| Compound | Space group | Theory | Static dielectric constant | measured |
|---|---|---|---|---|
| CsHS<sub>2</sub>O<sub>7</sub> | P-1, No. 2 | DFT (r2SCAN) | 5.2 | - |
| LiTl3Mo2O8 | P63mc | DFT (r2SCAN) | 23.9 | - |
| CrOCl | Pmmn | r²SCAN+U+rVV10 and HSE06 | 6.6 | - |
| strontium gallate (SrGa<sub>2</sub>O<sub>4</sub>) | P2<sub>1</sub>/c, No. 14 | DFT (r2SCAN) | 11.3 | static permittivity = 9.2 (ceramic, microwave frequency, sintered at 1275 C) |
| SrMg<sub>2</sub>As<sub>2</sub>O<sub>8</sub> | P-1, No. 2 | DFT (r2SCAN) | 8.1 | - |
| HfSrGeO<sub>5</sub> | C2/c, No. 15 | DFT (r2SCAN) | 16.0 | - |
| vanadium(IV) oxide (VO<sub>2</sub>) | I4/m, No. 87 | r²SCAN+U and HSE06 | 32.1 | VO2 (monoclinic, P21/c): static permittivity = 30 (low-temperature insulating phase, approximate) |
| K3LiSi4 | Pnma | DFT (r2SCAN) | 11.3 | - |
| strontium dinitrate (Sr(NO<sub>3</sub>)<sub>2</sub>) | Fdd2, No. 43 | DFT (r2SCAN) | 9.2 | Sr(NO3)2 (Pa-3): static permittivity = 5.33 (powder, 292 K, radio-frequency dielectric measurement) |
| FeVO4·H2O | P-1 | r²SCAN+U and HSE06 | 11.9 | - |
| SnGeO4 | I41md | DFT (r2SCAN) | 15.2 | - |
| ScSbSe<sub>3</sub> | P2<sub>1</sub>/m, No. 11 | r²SCAN and r²SCAN+rVV10 | 19.1 | - |
| Nd3WO6(BO3) | P63 | DFT (r2SCAN) | 14.6 | - |
| AgScTe2 | R3m | r²SCAN and r²SCAN+rVV10 | 17.7 | - |
| Aurivillius-phase strontium bismuth tantalum oxide | Cmc2<sub>1</sub>, No. 36 | DFT (r2SCAN) | 75.5 | static permittivity = 200 |
| LaAgTeSe | P21/c | r²SCAN and r²SCAN+rVV10 | 21.8 | - |
| NbSeO<sub>5</sub> | P1, No. 1 | r²SCAN and r²SCAN+rVV10 | 22.6 | - |
| trilithium tantalate (Li<sub>3</sub>TaO<sub>4</sub>) | Pmn2<sub>1</sub>, No. 31 | DFT (r2SCAN) | 6.1 | - |
| lead zirconium titanium oxide Pb<sub>3</sub>Zr<sub>2</sub>TiO<sub>9</sub> | P3m1, No. 156 | DFT (r2SCAN) | 101.0 | - |
| cubic hafnium(IV) oxide | Fm-3m, No. 225 | DFT (r2SCAN) | 34.8 | static permittivity = 22 (single crystal, 298 K, stabilized with 15% yttria) |
| CuWO3F2 | P21/m | PBEsol+U | 13.9 | - |
| lanthanum rhodium telluride LaRhTe | F-43m, No. 216 | r²SCAN and r²SCAN+rVV10 | 22.1 | - |
| BaLaCrO4 | I4mm | r²SCAN+U and HSE06 | 24.1 | - |
| Ba<sub>4</sub>KSb<sub>3</sub>O | I4/mcm, No. 140 | r²SCAN and r²SCAN+rVV10 | 14.7 | - |
| MgHg2CdSe4 | I-42m | r²SCAN and r²SCAN+rVV10 | 15.1 | - |
| tungsten molybdenum selenide W<sub>3</sub>MoSe<sub>8</sub> | P-6m2, No. 187 | r²SCAN and r²SCAN+rVV10 | 12.2 | - |
| Cr<sub>3</sub>K<sub>2</sub>Cl<sub>2</sub>F<sub>6</sub> | P2<sub>1</sub>/c, No. 14 | r²SCAN+U and HSE06 | 8.6 | - |
| Mg<sub>3</sub>NF<sub>3</sub> | Pm-3m, No. 221 | DFT (r2SCAN) | 8.2 | - |
| monoclinic zinc diarsenide | - | DFT (r2SCAN) | 12.8 | static permittivity = 15 |
| strontium zirconium oxide Sr<sub>4</sub>Zr<sub>4</sub>O<sub>11</sub> | P1, No. 1 | DFT (r2SCAN) | 47.2 | - |
| Sr<sub>6</sub>YCrB<sub>6</sub>O<sub>18</sub> | R-3, No. 148 | r²SCAN+U and HSE06 | 10.1 | - |
| Si<sub>2</sub>TeSe<sub>3</sub> | Cm, No. 8 | r²SCAN and r²SCAN+rVV10 | 6.5 | - |